crystal  space group  theory  cell volume per atom [Å³/atom]  observed
TlInS2-II  -  PBE  25.1  volume 23.39 Å³/atom (diffraction)
AgCoGe2O6  No. 15  PBE+U  12.4  -